DFT results

crystal & symmetry & case & measured & method & remark & result \\
\hline
Al2Te3 & Cc & - & - & PBEsol, with the gap widened to HSE06's & - & high-frequency dielectric constant with the band gap corrected to the HSE06 value 7.2; static dielectric constant ε_0 with a scissor correction to the HSE06 gap 10.1 \\
chalcopyrite BeGeP₂ & - & temperature: 300, bands: hse06, carriers: holes, doping: 19 & - & AMSET (r2SCAN's bands fitted to HSE06's, with spin-orbit coupling) & - & μ_p at room temperature from AMSET 449 cm² V⁻¹ s⁻¹; hole drift mobility along the second-best axis at room temperature from AMSET 466 cm² V⁻¹ s⁻¹; Fröhlich scattering fraction for holes in the impurity-free crystal at room temperature 78 %; intrinsic hole–polar-phonon scattering rate at room temperature 7.1 per ps; hole mobility at p = 10¹⁹ cm⁻³ and 300 K (AMSET) 146 cm² V⁻¹ s⁻¹; σ (p = 10¹⁹ cm⁻³, 300 K, AMSET) 234 S/cm \\
ZnTi₃N₂ & P6₃/mmc & - & - & DFT (r2SCAN) & - & spread of the SC gap Δ(k) over the FS (r2SCAN, incl. any SOC correction) 269 %; London magnetic penetration depth of the defect-free crystal 90 nm; r2SCAN superconducting coherence length in the clean limit, including any spin-orbit correction 1061 nm; product λ⟨ω²⟩ of EPC constant and mean square phonon frequency in r2SCAN, with any SOC correction 438 meV²; logarithmic moment ω_log of the Eliashberg spectral function at the r2SCAN level, after any spin-orbit correction 20.5 meV \\
NiSbAs & Pmn2₁ & - & - & r2SCAN+rVV10 & - & magnetic moment 0.00 μB/atom \\
chalcopyrite AgAlS2 & I-42d & - & density = 3.94 g/cm³ (chalcopyrite) & r2SCAN+rVV10 & - & density 3.94 g/cc; energy above the convex hull of competing phases -61 meV atom⁻¹; cohesive energy per atom 4.17 eV per atom \\
SrZnSb₂ & Pnma & - & - & r2SCAN+rVV10, with independent particles & - & imaginary part of the film's refractive index at 193 nm 2.05; Re(ñ) of the film at 193 nm 0.84 \\
ZnAlPS & Pmn2₁ & - & - & DFT (r2SCAN) & - & E_form -0.87 eV per atom \\
MgCdZn₂S₄ & I4̄2m & - & - & r2SCANh & - & static dielectric constant 7.9 \\
SbO(PO₄) & P2₁2₁2₁ & - & - & DFT (r2SCAN) & - & magnetic moment 0.00 μB/atom \\
Ba₂Ag₂Te₃ & C2/m & - & - & r2SCAN+rVV10 & - & mean atomic volume 33.2 Å^3/atom \\
Sr₂Cu₅Al₅ & Amm2 & - & - & DFT (r2SCAN) & - & phonon-limited resistivity at room temperature along the most conductive direction (r2SCAN, with any spin-orbit correction) 28.15 μΩ-cm \\
CaPd₆Sn₄ & P6̄m2 & - & - & r2SCAN+rVV10 & - & mean atomic volume 19.0 Å^3/atom \\
Cu₂Se₃ & Fdd2 & - & - & B3LYP & - & magnetic moment 0.00 μB/atom \\
tusionite (MnSn(BO₃)₂) & - & (101̄4)-oriented surface & - & DFT (r2SCAN) & - & ionization energy 5.61 eV \\
BaAu₅Si₂ & Pnma & - & - & DFT (r2SCAN) & - & E_form -0.44 eV per atom \\
Cd₃Te₂Se & Cc & - & - & DFT (r2SCAN) & - & G 14 GPa; elastic modulus (E) 39 GPa \\
Ti₂ZnGe₃ & Amm2 & - & - & DFT (r2SCAN) & - & upshift of the highest-wavenumber Raman line at 1% compressive linear strain 14.0 cm^-1 \\
Rb₃BS₃ & P2₁/c & - & - & DFT (r2SCAN) & - & aa component of the lattice thermal conductivity tensor at room temperature (BTE with r2SCAN force constants) 0.38 W m-1 K-1; κ_L along b at room temperature (r2SCAN, phonon BTE) 0.55 W m-1 K-1; lattice thermal conductivity along [001] at room temperature obtained by solving the BTE with r2SCAN force constants 0.44 W m-1 K-1; phonon mean free path at 50% cumulative lattice thermal conductivity at room temperature (BTE, r2SCAN) 10.0 nm; r2SCAN-BTE orientationally averaged lattice thermal conductivity at room temperature in the isotopically pure limit 0.46 W m-1 K-1; proportion of heat-carrying phonon scattering due to four-phonon interactions in an r2SCAN BTE calculation at room temperature 14.2 % \\
LaAu4In & F-43m & - & - & DFT (r2SCAN) & - & mean atomic volume 21.2 Å^3/atom \\
Cs₂RbAg₃P₂ & R3̄m & - & - & r2SCAN+rVV10 & - & density 5.06 g/cc; energy above the convex hull of competing phases 33 meV atom⁻¹; cohesive energy per atom 2.75 eV per atom \\
Nd₂Pt₄Al₃ & Cmce & - & - & DFT (r2SCAN) & - & E_form -1.19 eV per atom \\
V2O3 & C2/c & - & band gap = 0.6 eV (at an unstated temperature) & r2SCAN+DMFT at 600 K with no U on the anions & as a metal, which may be false & conductivity spectral weight from 0 to 0.5 eV in DMFT, normalised to its band-theory value 55 %; DMFT luminous transmittance of a 10 nm thick metallic film 71 %; DMFT-calculated solar-weighted absorptance of the optically smooth metal 65 %; α(633 nm) from DMFT 21.9 per μm; DMFT reflectance at 633 nm 20 %; calculated paramagnetic bandgap E_g in the dynamical mean-field theory optics calculation 0.0 eV \\
(010) CsLaCdTe₃ surface & Cmcm & - & - & r2SCAN+rVV10 & - & ionization energy 3.35 eV \\
Rb₂Ge₂S₅ & C2/c & - & - & r2SCANh & - & E_form -0.94 eV per atom \\